DFT results

triclinic C36H30N4 [P-1], P = 2 GPa by DFT (LDA) -> volume 8.0 Å³/atom; vs experiment: C36H30N4 (P-1) at ambient pressure: volume = 10.29 Å³/atom (296 K, diffraction)